| formula | space group | case | method | volume [Å³ per atom] | measured |
|---|---|---|---|---|---|
| trigonal magnesium orthosilicate (Mg₂SiO₄) | No. 164 | ε_[1-100] = -1.5%, uniaxial | rigid-ion Morse (force field) | 10.7 | unstrained Mg2SiO4 (Pnma): volume 10.33 Å³/atom (298 K, diffraction) |
| monoclinic Ti₃Sr₂O₈ | No. 12 | - | DFT (PBEsol) | 13.2 | - |